First-principles data

| formula | space group | case | functional | remark | highest optical phonon frequency at Γ [cm-1] | experiment |
|---|---|---|---|---|---|---|
| Al6PAs5 | Pm | - | GFN1-xTB (tight binding) | without LO-TO splitting | 406 | - |
| rock-salt TiN | Fm-3m | +1.5% isotropic strain within the (001) plane | PBE | without LO-TO splitting | 522 | - |
| PbHgSSe | P3m1 | - | PET-OMat-S (machine-learned potential) | without LO-TO splitting | 223 | - |
| D019 YAl3 | P6_3/mmc | -1.2% isotropic strain within the (0001) plane | PBEsol | without LO-TO splitting | 326 | - |
| Cu5NiSn2 | Amm2 | - | PET-OMat-S (machine-learned potential) | without LO-TO splitting | 222 | - |
| Zr3Ni3Sb4 | I-43d | - | PBEsol | without LO-TO splitting | 280 | - |
| wurtzite AlN | P6_3mc | - | PBEsol | without LO-TO splitting | 715 | AlN (F-43m): highest zone-centre phonon 646 cm⁻¹ (film, infrared spectroscopic ellipsometry) |
| MnFeCo3Ni3 | P-4m2 | - | PET-OMat-S (machine-learned potential) | without LO-TO splitting | 281 | - |
| Pb2ZrRuO6 | R3m | - | MACE-MPA-0 (machine-learned potential) | without LO-TO splitting | 738 | - |
| antifluorite K2O | Fm-3m | - | PBE | without LO-TO splitting | 187 | - |
| cubic CaF2 | - | - | PBE+D3(BJ) | without LO-TO splitting | 319 | highest zone-centre phonon 323 cm⁻¹ (fluorite, single crystal, 300 K, Raman spectroscopy) |
| Na2MgSn | P6_3/mmc | +3% isotropic strain within the (0001) plane | PBEsol | without LO-TO splitting | 197 | - |
| In3GaNAs3 | Pmm2 | - | r2SCAN | without LO-TO splitting | 404 | - |
| Mo2WS9 | P-3m1 | - | PET-MAD-S 1.6 (machine-learned potential) | without LO-TO splitting | 473 | - |
| rock-salt CdSe | - | +3.6% [111] uniaxial strain | PET-OMat-S (machine-learned potential) | without LO-TO splitting | 76 | unstrained CdSe (wurtzite, P63mc): zone-centre TO phonon 164 cm⁻¹ (A1) |
| Al4PAs3 | Cm | -1.5% biaxial strain in the (001) plane | PBEsol | without LO-TO splitting | 415 | - |